1. YZn2 in Fd-3m: r2SCAN formation energy from the elements -0.38 eV atom⁻¹ [experiment: YZn2 (Imma): formation enthalpy = -143.8 kJ/mol (powder, 298 K, zinc vapour pressure by dew point)]
2. ScGe₂VSe₆ in F222: r²SCAN+rVV10 energy relative to competing phases 82 meV/atom, total DOS at the Fermi energy 0.24 per eV per atom
3. Cs₂Zr₉Ru₁₂Al₅Sb₂ in P4̄m2: r2SCAN formation energy from the elements -0.70 eV atom⁻¹
4. NaAlGe in R-3m: HSE06 calculated smallest direct band-gap energy E_g,dir 0.21 eV, calculated E_g (with SOC) 0.13 eV